Q: What does PET-OMAD-S (machine-learned potential) give for Cs2K2Mg4SbAs3 in I4mm (-1.5% biaxial strain in the (001) plane)?
A: The volume per atom is 29.5 Å^3/atom.

Task: estimate the rVV10 result for AsFS<sub>5</sub> in P1.
Answer: volume per atom 23.2 Å^3/atom

Q: What does r2SCAN meta-GGA give for As<sub>2</sub>Sr<sub>2</sub>Zn in P3m1?
A: The volume per atom is 29.6 Å^3/atom.

Q: What does DFT-LDA give for CCr in Fm-3m (+1.6% (110) biaxial strain) (remark: doubtful)?
A: The volume per atom is 8.1 Å^3/atom.

Task: estimate the DFT (PBEsol) result for Be<sub>3</sub>Hg<sub>2</sub>S<sub>2</sub>Te<sub>3</sub> in Imm2.
Answer: volume per atom 22.9 Å^3/atom

Task: estimate the AM05 result for I<sub>2</sub>Li<sub>4</sub>O in I4/mmm.
Answer: volume per atom 18.6 Å^3/atom

Q: What does r2SCAN meta-GGA give for AlBiInSb in Pmm2?
A: The volume per atom is 33.7 Å^3/atom.

Q: What does PET-OMAD-S (machine-learned potential) give for YVO4 in I41/amd (+0.5% uniaxial strain along [001])?
A: The volume per atom is 13.2 Å^3/atom.
As measured, unstrained YVO4 (I41/amd) has a volume of 13.28 Å³/atom (diffraction).

Q: What does SCAN give for PbTe<sub>4</sub>Zn<sub>3</sub> in P-43m?
A: The volume per atom is 32.4 Å^3/atom.

Task: estimate the r2SCAN meta-GGA result for AuCuIn<sub>4</sub> in P4/mmm (+0.5% (110) biaxial strain).
Answer: volume per atom 22.4 Å^3/atom

Task: estimate the r2SCAN meta-GGA result for BaBeHSb in P3m1.
Answer: volume per atom 21.5 Å^3/atom

Task: estimate the GFN1-xTB (tight binding) result for ordered AlAs<sub>0.4</sub>P<sub>0.6</sub> in R3m (+0.75% (0001) biaxial strain).
Answer: volume per atom 21.7 Å^3/atom

Q: What does r2SCAN+rVV10 give for Hf<sub>2</sub>S<sub>3</sub>Te<sub>3</sub>Zr in P3m1?
A: The volume per atom is 26.4 Å^3/atom.

Task: estimate the DFT-LDA result for Ag2CuMg in Pmm2.
Answer: volume per atom 15.2 Å^3/atom

Q: What does SevenNet-l3i5 (machine-learned potential) give for NbGe2 in P6222?
A: The volume per atom is 16.5 Å^3/atom.

Task: estimate the LAK result for Bi<sub>2</sub>K<sub>2</sub>PbSn in P3m1.
Answer: volume per atom 41.9 Å^3/atom

Task: estimate the HSE06 hybrid DFT result for Re<sub>4</sub>S<sub>4</sub>SeTe<sub>3</sub> in R3m (-0.5% (0001) biaxial strain).
Answer: volume per atom 20.4 Å^3/atom

Task: estimate the optPBE-vdW result for AuPt<sub>2</sub>Ru in P4/mmm.
Answer: volume per atom 16.0 Å^3/atom

Task: estimate the BEEF-vdW result for O<sub>2</sub>S in Aea2 (under 1 GPa pressure).
Answer: volume per atom 18.8 Å^3/atom
When O2S (Aea2) at ambient pressure is measured, the volume is 18.45 Å³/atom (143 K, diffraction).

Q: What does DFT (PBEsol) give for C<sub>3</sub>Mo<sub>2</sub>Ti<sub>2</sub> in C2/m (+2.25% (001) biaxial strain)?
A: The volume per atom is 11.5 Å^3/atom.

Q: What does r2SCAN+SOC give for CuPY in P-62m?
A: The volume per atom is 17.3 Å^3/atom.

Q: What does DFT (PBEsol) give for ordered Hg<sub>0.5</sub>Zn<sub>0.5</sub>Se in P3m1?
A: The volume per atom is 25.5 Å^3/atom.

Q: What does HSE06 hybrid DFT give for V<sub>2</sub>W in Fmmm?
A: The volume per atom is 13.9 Å^3/atom.

Q: What does N12-SX give for FeSi in Pm-3m (+2% (111) biaxial strain)?
A: The volume per atom is 10.3 Å^3/atom.